At the MACE-MPA-0 (machine-learned potential) level, Mg3ZnGe8 [R-3m] (remark: without LO-TO splitting) shows an ω_max(Γ) of 223 1/cm. According to r²SCAN, B2 AlCo [Pm-3m] (remark: doubtful) has an a-axis lattice constant of 2.823 Å, a volumetric mass density of 6.339 g/cm^3, a ⟨dNN⟩ of 2.445 Å and an average distance d_avg from Al to the 8 nearest atoms of 2.445 Å. When it is measured, a = 2.86 Å and the density is 6.14 g/cm³ (B2, from lattice parameters). According to HSE06+D3(BJ), Co2AsPO8 [P-1] has a GH of 67.28 GPa, a modulus of elasticity (Hill average) of 164.4 GPa, a maximum zone-centre phonon frequency ω_max of the modelled cell of 805.0 1/cm, an energy relative to the composition-weighted average of CoAsO4 and CoPO4 in their C2/m forms of 5.887 meV atom⁻¹ and a Poisson's ratio from the Hill-averaged bulk and shear moduli of 0.222. According to GGA-PBEsol, ZnSnSbBi [R3m] (remark: metallic, and in good metals electrons carry most of the heat; the lattice part leaves out scattering by electrons, so may be too high) has a min. optical phonon freq. at Γ (imag. as negative) of 27.20 1/cm, a κl,avg (300 K) of 4.418 W m⁻¹ K⁻¹, a lattice contribution to the thermal conductivity normal to the c axis at 300 K of 4.858 W m⁻¹ K⁻¹, a c-axis component of the lattice thermal conductivity tensor at 300 K of 3.538 W m⁻¹ K⁻¹ and an isotopically pure lattice thermal conductivity κ_pure at 300 K, averaged over x, y and z of 4.455 W m⁻¹ K⁻¹. At the LDA level, SrH2S2 [P-3m1] shows a cell volume per atom of 19.9 Å3/atom. According to r²SCANh, DyHBr2 [P6_3/mmc] has a max. atomic spin moment ms of 4.867 Bohr magnetons. According to PBEsol+DMFT, Fe2PtPd [P4/mmm] has a largest long-lived d-shell local moment in the paramagnetic state of 2.739 Bohr magnetons and a max. d-shell μ_inst of 2.908 Bohr magnetons. According to HSE03, SrNiCuGa [R3m] has a cell volume per atom of 20.4 Å3/atom. According to GGA-PBEsol, InAl5P6 [C222] has a hole effective mass mh* harmonically averaged over directions of 0.364 m_e, a GH of 43.09 GPa, a modulus of elasticity (Hill average) of 110.3 GPa, a Poisson's ratio from the Hill-averaged bulk and shear moduli of 0.280 and a calculated Vickers hardness (empirical relation) of 6.506 GPa. At the LDA level, ZrPtCoAl [F-43m] (remark: not the ground state; doubtful) shows a ΔHf of -0.76 eV atom⁻¹. At the r²SCAN level, Cd2SSe [I4_1/amd] ((001)-plane biaxial strain: -1.5%) shows a cell volume per atom of 21.2 Å3/atom. According to GGA-PBEsol, Ga2Al3As5 [Imm2] (remark: without LO-TO splitting) has an ω_max(Γ) of 360 1/cm.